Computed values

Calculations on 2H-tantalum(IV) sulfide (P63/mmc) with r2SCAN+D3(BJ) yield a DOS within ~0.2 eV of E_F of 0.760 states/eV per atom. Calculations on Ta2NbAsP2 (Amm2) with TM yield a DOS within ~0.2 eV of E_F of 0.163 states/eV per atom. Calculations on YNi2Ga2C (P4/mmm) with SCAN+rVV10 yield a DOS within ~0.2 eV of E_F of 0.396 states/eV per atom. With vdW-DF3-opt1, we obtain for PbGeSi3 (R3m) (cell parameters taken from SnGeSi3) a DOS within ~0.2 eV of E_F of 0.130 states/eV per atom. Calculations on NiGaSn (F-43m) with N12 yield a DOS within ~0.2 eV of E_F of 0.354 states/eV per atom and a mean Fermi velocity ⟨v_F⟩ of 9.445 10⁵ m/s. With vdW-DF3-opt1, we obtain for Au3SF2 (Immm) (+2.4% uniaxial strain along [100]) a DOS within ~0.2 eV of E_F of 0.254 states/eV per atom, an energy relative to the unstrained structure of 1.976 meV/atom and an applied uniaxial stress (σ > 0 for tension) of 1.682 GPa. Calculations on Zr2Ir3In2 (R-3m) with BEEF-vdW yield a DOS within ~0.2 eV of E_F of 0.355 states/eV per atom. Experiment gives CaFeO3 (Pnma) an ordered moment of 3.5 μB (for Fe, the larger of two Fe moments, in a spiral model, at 15 K, by neutron diffraction, on a powder). With r2SCAN+rVV10, we obtain for calcium ferrate(IV) (Pm-3m) (cell parameters taken from BaFeO3) a DOS within ~0.2 eV of E_F of 0.120 states/eV per atom, a spin polarization near the Fermi level of 72.22 % and a maximum spin magnetic moment on a single atom of 3.448 Bohr magnetons.